Compound, Space group, System, Method, Remark, Result, experiment
NiMgLa2O6, #148, -, HSE06, -, formation energy -2.63 eV per atom, -
VBaF6, #2, -, r²SCAN+U, -, volume 13.9 Å³ per atom, -
Ag3SbS4, I-42m, -, the RPA on the volume (on r²SCAN's orbitals), -, volume by the RPA 24.09 Å³ per atom, -
Ba2PBr, #166, -, the RPA on formation and cohesion (on r²SCAN's orbitals), -, cohesive energy by the RPA 3.85 eV per atom; formation energy by the RPA -1.83 eV per atom, -
Y2SiSe, #63, -, r²SCAN+rVV10, -, shear modulus 55 GPa; Young's modulus 135 GPa, -
Sc3AlO6, R-3, (21-34) surface, PBEsol, -, ionization energy 5.43 eV, -
L12 TiPt3, Pm-3m, -, r2SCAN, -, volume 15.1 Å³ per atom, volume = 14.80 Å³/atom (diffraction)
InGeS3, #162, -, r2SCAN, -, formation energy -0.56 eV per atom, -
ordered Hf0.5Zr0.5Co2B2, #123, -, r2SCAN, -, shear modulus 174 GPa; Young's modulus 425 GPa, -
Sc5SbTe5, #12, -, r2SCAN, -, calculated band gap 0.00 eV, -
FeSbS, #14, -, r2SCAN, -, formation energy -0.25 eV per atom, -
SrSiF6, R-3m, -, "diffusion Monte Carlo on cohesion (with LDA's fixed nodes, against r²SCAN)", -, correction by diffusion Monte Carlo to the cohesive energy 0.06 eV per atom, -
Sn2AgTe3(01-12), #164, -, r2SCAN, -, surface energy 0.24 J/m², -
DyGaO3, Pnma, -, G0W0 from r²SCAN, 4f levels left out, least direct gap by G0W0 from r2SCAN 6.43 eV; excess of the least direct gap over the band gap by G0W0 from r2SCAN 0.00 eV, -
Ga3Fe5Ge2, #63, -, r2SCAN, -, density 7.64 g/cm³; energy above competing phases 45 meV/atom; cohesive energy 4.01 eV/atom; states at Fermi level 0.36 per eV per atom, -
dugganite-type V2Zn3Pb3TeO14, -, -, derived from the RPA on formation and cohesion (on r²SCAN's orbitals), -, formation energy per O atom by the RPA -2.95 eV, -